Calculated properties

Crystal  Symmetry  System  Theory  Remark  Result  experimental value
olivine cadmium orthogermanate  -  structure relaxed at the r²SCAN level  G₀W₀@HSE06  -  calculated smallest valence-to-conduction band separation at the same k-point 3.78 eV  -
holmium vanadate  #141  -  SCAN  -  ΔHf -3.32 eV atom⁻¹  -
BaNd₂CuO₅  #127  -  HSEsol  -  lattice constant a 6.645 angstrom; cell length c 5.764 angstrom  a = 6.703, c = 5.819 Å
CsBiGeS₄  #14  -  HSE06  -  ΔHf -0.72 eV atom⁻¹  -
rock-salt lead monoselenide  #225  -  RPBE  -  ΔHf -0.53 eV atom⁻¹  formation enthalpy = -99.997 kJ/mol, or -0.5182 eV/atom
NiSO4  Cmcm  -  PBEsol  -  spin moment per Ni atom 1.55 μB  ordered moment = 2.1 μB (CrVO4 type, for Ni, neutron diffraction)
CoTa2O6  P42/mnm  -  PBEsol  -  spin moment per Co atom 2.44 μB  -
lacunar spinel GaNb₄S₈  -  -  B3LYP  -  calculated electronic band gap 0.00 eV  band gap = 0.13 eV (cubic lacunar spinel, single crystal, 300 K, infrared reflectivity)
Zr₃Al  #221  -  PBE  -  lattice constant a 4.380 angstrom  a = 4.372 Å (Cu3Au type)
TlAsS₂  #14  -  revPBE+D3  -  lattice constant a 6.026 angstrom; lattice constant b 11.240 angstrom; cell length c 12.177 angstrom; lattice angle β 104.35 degrees  -
beryllium dibromide  #72  -  revTPSS  it relaxed far from the starting structure  calculated electronic band gap 5.71 eV  -
D023 HfAl3  I4/mmm  -  r2SCAN  -  cohesive energy per atom 4.72 eV atom⁻¹  -
Ti2InC  P63/mmc  -  vdW-DF2  the same as without the splitting, since it is a metal in vdW-DF2  highest Γ-point phonon frequency including LO-TO splitting 567 cm⁻¹  -
L12 YbIn₃  -  -  rVV10  -  lattice constant a 4.681 angstrom  a = 4.616 Å (ordered Cu3Au type)
GdScO3  Pnma  -  PBEsol  -  ΔHf -3.60 eV atom⁻¹  -
galenobismutite (PbBi₂S₄)  -  -  rVV10  -  elastic constant C33 83.1 GPa; elastic constant C44 34.6 GPa; elastic constant C66 22.0 GPa  -
FeSi-type OsSi  P213  -  RPBE  -  calculated electronic band gap 0.50 eV  band gap = 0.34 eV (cubic FeSi type, 300 K)
indium orthoniobate  #13  -  r2SCAN+D3  -  incompressibility 184 GPa  bulk modulus = 179 GPa (wolframite)
marcasite-type FeSe2  Pnnm  -  PBEsol  -  ΔHf -0.46 eV atom⁻¹  formation enthalpy = -108.7 kJ/mol (powder, 298.15 K, assessed thermochemical data)
cadmium germanium diphosphide chalcopyrite  -  -  r2SCANh  -  calculated electronic band gap 1.79 eV  band gap = 1.8 eV
inverse spinel diiron nickel tetraoxide  #74  -  rev-vdW-DF2  without LO-TO splitting  ω_max(Γ) 611 cm⁻¹  NiFe2O4 (alloy, Fd-3m): highest zone-centre phonon = 705 cm⁻¹ (295 K, polarized Raman)
EuAuSb  #194  -  HSE06, corrected for spin-orbit coupling  -  ΔHf -0.98 eV atom⁻¹  -
CoCO3  R-3c  -  PBE0  -  spin moment per Co atom 2.66 μB  -
CaTi2O4-type magnesium chromite  -  -  PBE0  in its own antiferromagnetic order  total magnetic moment per atom 0.00 μB per atom  -